## ilmenite-type MgGeO3 (space group R-3)
DFT-PBE results
calculated band gap: 3.7 eV
observed: MgGeO3 (Pbca): optical gap = 5.68 eV (polycrystal, 295 K, diffuse reflectance)